{"formula": "SnSiO4", "sg": "F-43m, #216", "case": "pressure: 5 GPa", "xc": "rigid-ion Morse (force field)", "remark": "without LO-TO splitting", "highest phonon wavenumber at q = 0 (without LO–TO splitting) [cm-1]": 1107}
{"formula": "SiGe", "sg": "Pmma, #51", "case": "-1% biaxial strain parallel to (001)", "measured": "Si0.5Ge0.5 (diamond-type random alloy, Fd-3m): highest zone-centre phonon = 490 cm⁻¹ (film, 300 K, Raman scattering)", "xc": "Tersoff (force field)", "remark": "without LO-TO splitting", "highest phonon wavenumber at q = 0 (without LO–TO splitting) [cm-1]": 519}
{"formula": "aluminum nitride (AlN)", "sg": "P63/mmc, #194", "measured": "AlN (F-43m): highest zone-centre phonon = 646 cm⁻¹ (film, infrared spectroscopic ellipsometry)", "xc": "DFT (PBEsol)", "remark": "without LO-TO splitting", "highest phonon wavenumber at q = 0 (without LO–TO splitting) [cm-1]": 786}
{"formula": "InSbSe2Te", "sg": "R3m, #160", "case": "+2% biaxial strain parallel to (0001)", "xc": "MACE-MPA-0+D3(BJ) (machine-learned potential)", "remark": "without LO-TO splitting", "highest phonon wavenumber at q = 0 (without LO–TO splitting) [cm-1]": 185}
{"formula": "Au3Mg2", "sg": "P-3m1", "xc": "SevenNet-0 (machine-learned potential)", "remark": "without LO-TO splitting", "highest phonon wavenumber at q = 0 (without LO–TO splitting) [cm-1]": 235}
{"formula": "TaNbN2", "sg": "P-6m2, #187", "case": "+2% biaxial strain parallel to (11-20)", "xc": "PET-MAD-S 1.6 (machine-learned potential)", "remark": "without LO-TO splitting", "highest phonon wavenumber at q = 0 (without LO–TO splitting) [cm-1]": 614}
{"formula": "GeSiO4", "sg": "Cmmm, #65", "case": "-1.2% axial strain in the [001] direction", "xc": "rigid-ion Morse (force field)", "remark": "without LO-TO splitting", "highest phonon wavenumber at q = 0 (without LO–TO splitting) [cm-1]": 1008}
{"formula": "Al3PAsSb", "sg": "Imm2", "xc": "PET-OMAD-S+D3(BJ) (machine-learned potential)", "remark": "without LO-TO splitting", "highest phonon wavenumber at q = 0 (without LO–TO splitting) [cm-1]": 408}